DFT results

Within RPA@r²SCAN, rhombohedral InAl<sub>2</sub>C (R-3m, rhombohedral) is found to have a formation energy from the elements of -0.07 eV per atom.
Pd2Si (P-62m) was studied in MS-B86bl, where its volume equals 14.0 Å^3/atom. Measurements on it find a volume of 13.94 Å³/atom (diffraction).
orthorhombic TaNbN<sub>2</sub> (Imm2, orthorhombic) ((001) plane strained biaxially by -3%, remaining dimensions unchanged) was studied in PBEsol (remark: doubtful), where its average high-frequency dielectric constant equals 21.51 and its directionally averaged long-wavelength refractive index equals 4.638.
orthorhombic Hf<sub>3</sub>NiN (Cmcm, orthorhombic) was studied in HSE06, where its calculated bandgap energy equals 0.00 eV.
Within HISS, cubic Hg<sub>7</sub>Al (Fm-3m, cubic) is found to have a density of states N(E) averaged over approximately E<sub>F</sub> ± 0.2 eV of 0.303 states/eV per atom.
PdCu2Cd2 (R-3m) was studied in r²SCAN+D3(BJ), where its volume equals 15.2 Å^3/atom.
Within PBEsol+DMFT, trigonal Sn<sub>2</sub>NbSe<sub>3</sub>Te<sub>3</sub> (P3m1, trigonal) is found to have a largest long-lived d-shell local moment in the paramagnetic state of 0.342 Bohr magnetons, a largest unscreened (instantaneous) d-shell local moment of 1.778 Bohr magnetons and a quasiparticle mass enhancement 1/Z of 1.171.
Within r2SCAN, cubic Hf<sub>4</sub>Ag<sub>3</sub>AuCu<sub>16</sub> (P-43m, cubic) (under 3 GPa) is found to have a volume of 13.4 Å^3/atom.
monoclinic Ba<sub>2</sub>InSnP (P2<sub>1</sub>/m, monoclinic) was studied in PBEsol0 (remark: doubtful), where its calculated bandgap energy equals 0.72 eV.
Zr2TiWSi4 (Pm) (+1.5% biaxial strain in the (001) plane) was studied in PBEsol, where its density of states N(E) averaged over approximately E<sub>F</sub> ± 0.2 eV equals 0.583 states/eV per atom, its elastic strain energy equals 6.190 meV/atom and its average of the two in-plane principal stresses (tension taken as positive) equals 4.049 GPa.
trigonal NaAgCdSeS (P3m1, trigonal) ([1-100] axis strained by +3%, remaining dimensions unchanged) was studied in r2SCAN, where its mean distance to the closest neighbouring atom equals 2.696 Å, its smallest first-neighbour distance of silver equals 2.557 Å and its maximum first-shell bond length around silver equals 3.205 Å.
tetragonal UAgP<sub>2</sub> (I4/mmm, tetragonal) was studied in PBEsol, where its volume equals 17.3 Å^3/atom.